Crystal; Functional; Volume [Å³ per atom]; measured
alpha-Sb₂Te₃; optB86b-vdW; 32.6; volume = 31.24 Å³/atom (diffraction)